Calculated properties

## B1 La1 O3 (C2/c)
HSE results
computed least direct gap: 6.73 eV

## Mg-Pt-Zn compound MgPtZn (Imma)
GGA-PBEsol results
net magnetic moment: 0.00 μB/atom

## Ba1 In2 S4 Se2 Si1 (P1)
HSE06+D3 results
net magnetic moment: 0.00 μB/atom

## Bi4Si3Se12 (I-43d)
r2SCAN+rVV10 results
shear modulus: 17 GPa
Young's modulus: 42 GPa

## wulfenite (PbMoO4)
HSE results
computed band gap: 3.62 eV

## Cs27Ga11Te10 (cesium gallium telluride) (P3)
r²SCAN results
volume: 50.2 Å³/atom

## BaIrSi3 (barium iridium silicide) (I4mm), neutral missing barium atom
r2SCAN with the RPA's correction results
energy of a vacancy of Ba with the RPA's correction: 4.09 eV

## Bi2Pt2AuTe4 (bismuth platinum gold telluride) (Pbca)
r2SCAN+D4 results
bulk modulus: 85 GPa

## Gd4 O12 Si3 (R3)
HSE results
remark: the magnetic order is undecided
largest atomic moment: 6.89 μB
magnetisation: 0.33 T
lead of parallel spins over the best other order: 0.0 meV per magnetic atom

## Hf1 O4 Si1 (I4_1/amd)
r2SCAN+rVV10 results
volume: 10.7 Å³/atom
observed: volume = 10.73 Å³/atom (diffraction)

## Ge1 Mg2 Mn1 O6 (R3)
r2SCAN+U results
bulk modulus: 185 GPa

## Ir-In-Sn compound Ir2In2Sn (Pcca)
r²SCAN results
volume: 19.6 Å³/atom

## Na5Au3Hf4O12 (sodium gold hafnium oxide) (Cmcm)
HSE results
computed least direct gap: 3.31 eV
computed band gap with spin-orbit coupling: 3.12 eV

## TlBiS2 (thallium bismuth sulfide) (R-3m)
r2SCAN+rVV10 results
computed least direct gap: 0.62 eV
observed: band gap = 0.4 eV

## Y-Au-Zn compound YAu3Zn2 (P-3m1), (0001) surface plane
the study of adsorption in HSE06+D4 (starting from r2SCAN's structures) results
adsorption energy of H by HSE06+D4: 0.01 eV
adsorption energy of CO by HSE06+D4: -0.56 eV
adsorption energy of H less that of CO by HSE06+D4: 0.57 eV

## Na-Fe-Pt compound NaFePt2 (Pnma), (001) surface plane
r²SCAN results
work function: 3.77 eV

## V3C (Cmcm), interstitial H
r²SCAN results
binding energy of one added H atom: 0.41 eV
volume that one added H atom takes up: 1.3 Å³
change of the cell's net moment with one H atom added: 0.00 μB

## Nb2VO3 (niobium vanadium oxide) (P4/mmm)
GGA-PBEsol results
bulk modulus: 260 GPa

## Ge4 In1 N7 Sr1 (P6_3mc)
r²SCAN results
computed least direct gap: 1.97 eV

## In1 Mg4 O48 P16 V3 (P-1)
r2SCAN+U results
density: 3.03 g/cm³
energy above competing phases: 38 meV/atom

## monoclinic SrBiO3, neutral missing bismuth atom, Bi-rich chemical potentials
r²SCAN results
formation energy: 3.98 eV

## HfGeO4 (I41/amd)
r²SCAN results
static dielectric constant: 13.6

## Zn2SiO4 phase II
r²SCAN results
computed least direct gap: 3.48 eV
observed: Zn2SiO4 (willemite, R-3): band gap = 5.4 eV

## paracelsian (BaAl2Si2O8)
r²SCAN results
hole self-trapping energy: 0.93 eV
depth of the self-trapped hole's level: 2.30 eV

## Mg-Ni-Au compound Mg9NiAu6 (Pm-3m), (110) surface plane
r²SCAN results
remark: on the Mg5NiAu2 side of (110), nearest to Ni
barrier to splitting gaseous H2 in r2SCAN: 0.08 eV
transition-state energy for splitting H2 in r2SCAN: 0.08 eV

## Ni-Ir-Zn compound Ni9Ir2Zn (P-3m1)
r²SCAN results
formation energy: -0.03 eV/atom

## Ge1 O6 Ti2 (P4_2/mnm)
HSE results
formation energy: -2.66 eV/atom

## ScHfMo3C5 (scandium hafnium molybdenum carbide) (Pmn2_1)
r²SCAN results
volume: 11.0 Å³/atom

## Bi1 Se1 Te1 (C2/m)
r2SCAN+rVV10 results
density: 7.00 g/cm³
energy above competing phases: 52 meV/atom
cohesive energy: 2.86 eV/atom

## Hg6SnAs2S2F6 (P3m1)
r²SCAN results
density: 6.37 g/cm³
energy above competing phases: -13 meV/atom
cohesive energy: 2.61 eV/atom

## BaAuSb (barium gold antimonide) (F-43m)
r2SCANh results
net magnetic moment: 0.00 μB/atom

## Sc2Si (scandium silicide) (I4/mcm)
r²SCAN results
density: 3.23 g/cm³
energy above competing phases: 116 meV/atom
cohesive energy: 4.84 eV/atom
states at Fermi level: 0.67 per eV per atom